* Tm2CrSbO7 [Imma], temperature: 300: r²SCAN+U four-phonon contribution to the total scattering rate of heat-carrying phonons at 300 K (BTE, r2SCAN+U) 17.9 %, phonon mean free path at 50% cumulative lattice thermal conductivity at 300 K (BTE, r2SCAN+U) 12.1 nm
* CoMn2N3 [P-3m1]: DFT (r2SCAN) (remark: the magnetic order is undecided) total magnetic moment per atom 0.00 μB/atom
* MgCu4Sn [F-43m]: DFT (r2SCAN) E_form -0.12 eV/atom
* MnAg4 [I4/m]: r²SCAN, Reuss's bound at 300 K bulk modulus (Reuss bound) at 300 K calculated with r²SCAN 92.6 GPa
* Sn3As4 [I-42m], (001) surface: r²SCAN+rVV10 surface energy per unit area 0.59 J m-2
* IrWO6 [R-3]: r²SCAN+U crystallographic density Dx 7.58 g/cm³, energy relative to competing phases 97 meV atom⁻¹, N(EF) 0.14 per eV per atom
* PbGe4Si3 [I-42m], temperature: 300: Boltzmann equation in r²SCAN+rVV10 r²SCAN+rVV10 κl,avg at T = 300 K 22.3 W/(m·K), smallest principal value of the lattice thermal conductivity tensor at 300 K from the Boltzmann transport equation with r²SCAN 17.74 W/(m·K), highest-to-lowest directional ratio of lattice thermal conductivity κl at 300 K obtained by solving the BTE with r2SCAN force constants 1.38, r2SCAN Boltzmann-equation mean phonon linewidth relative to frequency at 300 K 0.31 %, Wigner coherence term as a fraction of the total lattice thermal conductivity at 300 K (r2SCAN, Boltzmann transport) 0.44 %
* MgAgSb [I-4c2], start: r²SCAN: G0W0 from r²SCAN minimum direct G0W0 band gap (r2SCAN starting point) 0.75 eV, offset of the smallest direct gap above the band gap in G0W0 starting from r2SCAN 0.43 eV
* Sc6Ir2O [P21/c]: DFT (r2SCAN) bulk modulus 96 GPa
* Ag (silver) [Pmna]: DFT (r2SCAN) mean atomic volume 17.5 Å³/atom [expt.: Ag (Fm-3m): volume = 17.06 Å³/atom (diffraction)]
* ScWB4 [Pbam]: r²SCAN with the gap of HSE06, with independent particles extinction coefficient k of the film at 248 nm 2.07, 248 nm refractive index (RI) of the film 2.36
* FeCoP2 [P21/m]: DFT (r2SCAN) mean atomic volume 11.2 Å³/atom
* U2Cr2C3 [C2/m], (31-1) surface, no spin: DFT-PBEsol electron work function 3.49 eV
* YScTe2Se2 [C2/c], temperature: 600, bands: hse06, carriers: electrons, doping: 19: strained cells' levels (r²SCAN, without spin-orbit coupling) electron deformation potential 5.5 eV
* Si(CN2)2 (silicon dicarbodiimide) [Pn-3m], (111) surface: r²SCAN+rVV10 (remark: perhaps lowered by a distortion) surface energy per unit area 0.95 J m-2
* Rb3ReO5 [P21]: r²SCAN0 mean atomic volume 21.6 Å³/atom
* Ga2SnS3 [P3m1]: r²SCAN+rVV10 E_form -0.64 eV/atom
* ZrAuAl [F-43m], temperature: 300: DFT (r2SCAN) lattice thermal conductivity along the most conductive direction at 300 K (BTE, r2SCAN) 19.68 W/(m·K), r2SCAN-BTE orientationally averaged lattice thermal conductivity at 300 K in the isotopically pure limit 19.91 W/(m·K), four-phonon contribution to the total scattering rate of heat-carrying phonons at 300 K (BTE, r2SCAN) 4.3 %, MFP below which phonons contribute 50% of κ_lat at 300 K (r²SCAN, BTE) 244.1 nm, r2SCAN phonon thermal conductivity in the a direction at 300 K from Boltzmann transport theory 19.68 W/(m·K), r2SCAN lattice thermal conductivity κL in the b direction at 300 K from the phonon Boltzmann equation 19.68 W/(m·K)
* Ag2CdSiTe3S [Cm]: strained cells' stresses (r²SCAN+rVV10) P-wave modulus (AMSET input) 66 GPa
* Ba16Ga8TaNb7O48 [Fm-3m]: DFT (r2SCAN) E_form -2.95 eV/atom
* YCuO2 [P-6m2]: r²SCAN+U total magnetic moment per atom 0.00 μB/atom
* RbSbSiO5 [Pna21]: G0W0 with spin-orbit coupling calculated band gap 6.16 eV
* LiRh2Ga3 [P-3m1], spin-orbit: if heavy: DFT (r2SCAN) ρ(300 K) for 8 nm × 8 nm wire (r2SCAN, SOC-corrected where applicable) 26.7 uOhm cm
* Al10As4S9 [R3]: r²SCAN+rVV10 shear elastic modulus 30 GPa, Young's modulus (Y) 74 GPa
* Sn2SbAs3 [Immm], (105) surface: DFT (LDA) electron work function 4.61 eV
* SrSnTeO6 [P312], (0001) surface: DFT (r2SCAN) surface energy per unit area 0.90 J m-2
* Hf3TiNi4Ge4 [P-43m], (110) surface, no spin: DFT (r2SCAN) surface energy per unit area 2.51 J m-2
* Na6Cu3Ti2SnO12 [C2/m]: r²SCAN+U, with HSE06's ε∞ static dielectric constant 17.4
* SrCaCoN2 [C2/m]: DFT (r2SCAN) bulk modulus 52 GPa
* pseudobrookite-type trititanium pentoxide: DFT (r2SCAN) crystallographic density Dx 4.02 g/cm³, energy relative to competing phases 5 meV atom⁻¹, N(EF) 0.33 per eV per atom [expt.: Ti3O5 (C2/m): density = 4.24 g/cm³ (298 K)]
* CaNb2O6 (calcium metaniobate) [C2/m]: hybrid DFT (HSE06) calculated band gap 5.27 eV
* HoCuO3 [Pbcm]: r²SCAN+U shear elastic modulus 71 GPa, Young's modulus (Y) 183 GPa